Computed values

Q: What does SCAN give for a (001) thin film of titanium dioxide (around 14 Å in thickness)?
A: The valence band maximum below the vacuum level is 6.90 eV.

Task: estimate the rVV10 result for a two-dimensional (2D) nanosheet of MoO6W (Amm2) (1-layer) (remark: doubtful).
Answer: valence band maximum below the vacuum level 8.67 eV

Q: What does PBE give for the (11-20) face of Si3Sn (P3m1) (d_slab = 10.1 Å, hydrogen termination)?
A: The valence band maximum below the vacuum level is 4.58 eV.

Q: What does PBE give for the (111) face of cuprite (cuprous oxide) (7.3-Å-thick slab)?
A: The valence band maximum below the vacuum level is 4.88 eV.
As measured, the (111) surface of Cu2O (Pn-3m) has an ionisation energy of 5.78 eV ((111) face, 90 K, 6 eV laser photoemission).

Q: What does rVV10 give for a two-dimensional (2D) nanosheet of Bi5SbTe9 (Cm) (layer count 2)?
A: The valence band maximum below the vacuum level is 5.18 eV.

Q: What does RPBE give for the (11-20) surface of GaAlP2 (R3m) (3.9 Å film)?
A: The valence band maximum below the vacuum level is 5.76 eV.

Task: estimate the HSEsol result for the (0001) face of 4H-germanium (d_slab = 13.4 Å, hydrogen termination).
Answer: valence band maximum below the vacuum level 4.67 eV

Task: estimate the r2SCAN+rVV10 result for the (11-20) face of BiGaO3 (R3c) (8.3-Å-thick slab).
Answer: valence band maximum below the vacuum level 6.68 eV